Simulation summary

Compound  Space group  Case  Theory  Remark  Result  experiment
PbGe3O8  R-3  -  DFT-PBEsol  -  cell volume per atom 9.7 Å3/atom  -
Pb2CdSn3S6  C2/m  -  hybrid DFT (HSE06)  -  conduction-band effective mass 0.20 m_e  -
L12 TiPd3  Pm-3m  +1% biaxial strain in the (001) plane  rVV10  -  density of states within about 0.2 eV of the Fermi energy 0.740 states/eV per atom; mean Fermi velocity ⟨vF⟩ 1.818 10⁵ m/s; strain energy 1.884 meV per atom; mean in-plane normal stress in the tension-positive convention 2.267 GPa  -
Pb3Ge5  Pmm2  -  WC  doubtful: it includes the strain energy of another functional's geometry  ΔHf 0.22 eV per atom  -
NbAuLi  Cmme  at 9 GPa  DFT (r2SCAN)  -  unit-cell edge length a 3.965 Å; unit-cell parameter b 3.965 Å; lattice parameter c 11.37 Å; D_calc 11.03 g/cm³; mean nearest-neighbour (NN) spacing 2.636 Å; shortest Nb nearest-neighbour distance 2.804 Å  -
La2Ru2GeSi  P4mm  at 4 GPa  CHGNet 0.3.0 (machine-learned potential)  -  minimum optical phonon frequency ω_min at the Γ point (imaginary modes negative) 51.11 cm⁻¹  -
ordered Al0.25Ga0.75OF  P3m1  -  DFT (LDA)  -  ΔHf -2.70 eV per atom  -
In6P3BiSb2  P3m1  -  DFT (LDA)  -  ΔHf -0.08 eV per atom  -
GdRbO2  R-3m  -  DFT-PBEsol  -  largest atomic spin magnetic moment 6.857 Bohr magnetons  -
Ga2S3  Cm  -  DFT (LDA)  -  ΔHf -0.79 eV per atom  Ga2S3 (Cc): formation enthalpy -516 kJ/mol (298 K, thermochemical tables)
Mg2GeZnO4  Pmm2  -  QSGW  -  computed bandgap energy 3.38 eV  -
ordered Cd0.8Hg0.2Se  R3m  at 2 GPa  DFT-PBEsol  -  minimum optical phonon frequency ω_min at the Γ point (imaginary modes negative) 17.67 cm⁻¹  -
SnZn3Se4  R3m  -  hybrid DFT (HSE06)  -  ΔHf -0.66 eV per atom  -
SnTaSbO6  C2  -  hybrid DFT (HSE06)  -  directional harmonic mean hole mass ⟨1/mh*⟩⁻¹ 1.268 m_e; formation energy referenced to the C2/c phases of SnSb2O6 and SnTa2O6 -14.32 meV per atom  -
B2 RhIn  -  -  DFT-PBEsol  -  bulk modulus K 175 GPa  -
Mg2Y  I4/mmm  -  DFT (LDA)  -  minimum optical phonon frequency ω_min at the Γ point (imaginary modes negative) 157.2 cm⁻¹  -
CsRb2TcO4  I-4  -  HISS  -  computed bandgap energy 2.94 eV  -
NaO3  P21  -  DFT-PBEsol  -  minimum optical phonon frequency ω_min at the Γ point (imaginary modes negative) 71.62 cm⁻¹  -
ordered GeTe0.25Se1.75  P3m1  -  DFT (r2SCAN)  -  bulk modulus K 26 GPa  -
TaCu2  I4/mmm  -  rev-vdW-DF2  -  density of states within about 0.2 eV of the Fermi energy 0.790 states/eV per atom; mean Fermi velocity ⟨vF⟩ 5.418 10⁵ m/s  -
CaGeF6  Fm-3m  -  hybrid DFT (HSE06)  -  computed direct gap Eg,dir 8.821 eV  -
TiRhCuSn  F-43m  -  hybrid DFT (HSE06)  -  ΔHf -0.61 eV per atom  -
ZrTa2GaC2  P63mc  -  r2SCAN-L  doubtful: it includes the strain energy of another functional's geometry  ΔHf -0.71 eV per atom  -
BeCd2Se3  P3m1  -  PET-OMAD-S (machine-learned potential)  -  cell volume per atom 24.2 Å3/atom  -
Ti2VGeSi5  C2  -  DFT (LDA)  -  density of states within about 0.2 eV of the Fermi energy 0.345 states/eV per atom  -
La4S2TeSeH4  C2/m  (010) in-plane biaxial strain of +0.75%  DFT-PBEsol  without LO-TO splitting  highest optical phonon frequency at Γ 1066 cm⁻¹  -
Zn7S4Se3  R3m  -  DFT-PBEsol  -  conduction-band effective mass 0.14 m_e  -
Rh2AlSi2  P-3m1  -  DFT-PBEsol  -  elastic constant C33 364.5 GPa; elastic constant C44 43.29 GPa; Voigt-Reuss-Hill Poisson ratio ν_VRH 0.345; longitudinal sound speed in the polycrystalline material 6.309 km s⁻¹; aggregate shear-wave velocity VS 3.072 km s⁻¹; θD^el 422.9 K  -
Ga4N3As  P3m1  -  rVV10  -  computed bandgap energy 0.00 eV  -
YRhTe  F-43m  -  vdW-DF3-opt1  without LO-TO splitting  highest optical phonon frequency at Γ 186 cm⁻¹  -
ScPt2Si2  C2/m  -  DFT (r2SCAN)  -  computed bandgap energy 0.00 eV  -
ZrNbF6  Fm-3m  constrained to the TiNbF6 lattice  DFT (r2SCAN)  doubtful: a missing or small moment may come from starting with too little spin, or none  computed bandgap energy 0.00 eV  -